- MgO2Zn [Cm], +1% equibiaxial strain in (010), other strain components zero: DFT (PBEsol) calculated Eg 1.69 eV; vs measured: MgO2Zn (alloy, P63mc): band gap 4.5 eV (film)
- IInS4Ti2 [P4/mmm]: SevenNet-l3i5 (machine-learned potential) formation enthalpy -0.82 eV per atom
- Lu2CoIn3 [P63/mmc], +2.4% uniaxial strain along [0001]: DFT (PBEsol) a 5.716 Å, unit-cell parameter c 8.855 Å, ρ 9.987 g/cc, mean nearest-neighbour distance 2.891 Å, shortest In nearest-neighbour distance 2.752 Å, longest In bond length in the first coordination shell 3.341 Å
- CeLaZn4 [Imm2]: DFT (PBEsol) (remark: doubtful) average DOS within approximately ±0.2 eV of the Fermi level 1.533 states/eV per atom, spin polarisation near the Fermi level 30.87 %
- BrIRb2 [P4/mmm]: DFT (PBE) volume per atom 41.1 Å³ per atom
- AuCuSn2 [P-3m1], under uniaxial strain of -1.5% in the [1-100] direction: DFT (PBEsol) average DOS within approximately ±0.2 eV of the Fermi level 0.323 states/eV per atom, strain energy per atom 0.641 meV atom⁻¹, uniaxial stress (tension positive) -0.775 GPa
- NbAs (niobium arsenide) [I41md]: optB88-vdW calculated Eg 0.00 eV; vs measured: band gap 0 eV (metallic, no gap)
- BrGe2P, 2D form, under an in-plane biaxial strain of +1%: PET-OMAD-S (machine-learned potential) lowest optical phonon frequency at Γ (imaginary shown as negative) 40.34 cm^-1
- Al2O6ScY [P-3m1], external pressure of 5 GPa: DFT (PBEsol) directional harmonic mean hole mass ⟨1/mh*⟩⁻¹ 1.155 m_0
- Ba2O6SnTi [P4/mmm], -2.4% isotropic strain within the (100) plane: PET-OMat-S (machine-learned potential) volume per atom 13.5 Å³ per atom
- TaNbAl6 [C2]: DFT (PBEsol) average DOS within approximately ±0.4 eV of the Fermi level 0.166 states/eV per atom, relative energy taking the C2/m atomic ordering with 50% unlike-species pairs as zero -0.081 meV atom⁻¹
- O8ScSi2Ta [I-4m2], +0.75% isotropic strain within the (110) plane: DFT (PBEsol) lattice strain perpendicular to the (110) planes -0.878 %
- Al2AsP [R3m], -2.4% isotropic strain within the (11-20) plane: DFT (PBEsol) strain energy per atom 12.76 meV atom⁻¹, mean in-plane stress σ∥ (positive = tensile) -3.925 GPa
- Br3Cl3Cs2Sn2 [P4mm]: HSE06@PBE calculated Eg 1.11 eV; vs measured: CsSnCl1.5Br1.5 (alloy, Pm-3m): band gap 2.26 eV (diffuse reflectance)
- BaPt2Te3 [P41212]: SevenNet-l3i5 (machine-learned potential) volume per atom 32.8 Å³ per atom
- CNbTa [P3m1], +1.5% isotropic strain within the (10-10) plane: rSCAN (remark: doubtful: the k-mesh, or the interpolation on it, may be too coarse) average DOS within approximately ±0.2 eV of the Fermi level 0.231 states/eV per atom
- AsCd2I [R3m]: DFT (PBEsol) calculated Eg 0.00 eV
- InF3 (indium fluoride) [Pm-3m], lattice fixed to that of ScF3: PET-MAD-S 1.6 (machine-learned potential) isotropic shear modulus μ (Hill approximation) 39.02 GPa, Young's modulus E in the Hill approximation 107.1 GPa, c11 335.3 GPa, c12 41.32 GPa, c44 8.73 GPa, Poisson's ratio (Voigt–Reuss–Hill average) 0.372
- BaTiO3 (barium titanate) [Amm2], under uniaxial strain of +2% in the [010] direction: DFT (LDA) calculated Eg 2.37 eV; vs measured: BaTiO3 (P4mm): band gap 3.3 eV (n-type)
- Sr2CuO3 (distrontium cuprate) [Immm], -0.8% isotropic strain within the (001) plane: PET-OMat-S (machine-learned potential) strain energy per atom 1.022 meV atom⁻¹, mean in-plane stress σ∥ (positive = tensile) -1.404 GPa
- beta-cesium chloride: PET-OMat-S (machine-learned potential) volume per atom 44.4 Å³ per atom; vs measured: volume 43.24 Å³/atom (diffraction)
- Rb2S3 [Cmc21]: DFT (r2SCAN) calculated Eg (direct) 1.720 eV
- As3GaIn3P [Pmm2]: DFT (PBEsol) lowest optical phonon frequency at Γ (imaginary shown as negative) 45.30 cm^-1
- β-tin nitride [P63/m]: DFT (LDA) calculated Eg (direct) 0.626 eV; vs measured: Sn3N4 (Fd-3m): band gap 1.6 eV (powder, soft X-ray absorption and emission spectroscopy)